DFT results

crystal  space group  case  observed  method  result
Li6Cu4P5  I-4  -  -  DFT-PBEsol  density 3.56 g/cm³; states at Fermi level 0.48 per eV per atom
Cu2 K1 S2  C2/m  wavelength: 633, thickness: 10  -  PBE, from the optical spectrum  plasma energy of the free electrons 2.11 eV
Li2AgAl5  P4/mmm  -  -  DFT-r2SCAN  phonon-limited resistivity at 300 K 6.8 μΩ cm
B1 Bi1 F6  P2_1  -  -  r²SCAN+rVV10  density 5.44 g/cm³; energy above competing phases 18 meV/atom; cohesive energy 4.62 eV/atom
Ar2 Hg1  P-3m1  -  -  r²SCAN+D4  mean electron mass 0.25 m_e
Tc2 Zr1  Fd-3m  -  Tc2 Zr1 (C14, P63/mmc): superconducting temperature 7.6 K  isotropic Eliashberg theory in r²SCAN  superconducting temperature by isotropic Eliashberg theory in r2SCAN 20.2 K
CaAuSb  P63/mmc  -  -  DFT-r2SCAN  net moment 0.00 μB/atom
Ag1 O1 Rb1  I4/mmm  temperature: 300  -  Boltzmann equation in r²SCAN  mean lattice thermal conductivity at 300 K by the Boltzmann equation in r2SCAN 1.88 W/(m K)
CsBrO3 (caesium bromate)  R3m  -  -  DFT-HSE06  calculated least direct gap 5.63 eV
RbCd2SbBr2  P-4m2  -  -  DD-RSH-CAM with spin-orbit coupling  calculated band gap 1.65 eV
ThIr2BeB  I4mm  -  -  DFT-r2SCAN  calculated band gap 0.00 eV
F1 O1 Th1  F-43m  -  -  r²SCAN+rVV10  energy of formation -3.68 eV/atom
CuF3 (copper trifluoride)  R-3c  -  -  DFT-r2SCAN  largest atomic moment 1.12 μB
Cl1 I1 La2 O6  P2_1/c  -  -  DFT-r2SCAN  net moment 0.00 μB/atom
Li4CdN2  R3m  -  -  DFT-HSE06  calculated least direct gap 1.80 eV
AgAuBr4  I4/mcm  -  -  DFT-HSE06  calculated least direct gap 1.41 eV
Ba3 Ge2 N2  P2_1/m  -  volume 25.83 Å³/atom (diffraction)  r²SCAN+rVV10  volume 25.6 Å³/atom
H6 Mg1 Os1 Y1  F-43m  -  -  DFT-r2SCAN  volume 9.2 Å³/atom
Mg2Cd  I41/amd  -  -  DFT-r2SCAN  net moment 0.00 μB/atom
Ca1 Cl5 Ge3 H1  P3m1  -  -  HSE06 with spin-orbit coupling  calculated band gap 1.66 eV
H4 Li4 Pd1  P4/mmm  -  -  DFT-r2SCAN  volume 9.0 Å³/atom
Si3P2  Imma  carriers: both  -  a calculation of masses (PBEsol's bands fitted to HSE06's, without spin-orbit coupling)  least vertical distance from the electrons' band to the next, near its edge, in HSE06 0.40 eV
orthorhombic LaInO3  Pnma  -  -  DFT-HSE06  calculated least direct gap 4.31 eV
K2 Nb2 O9 W1  P3m1  -  -  DFT-r2SCAN  density 5.26 g/cm³; energy above competing phases 30 meV/atom; cohesive energy 6.07 eV/atom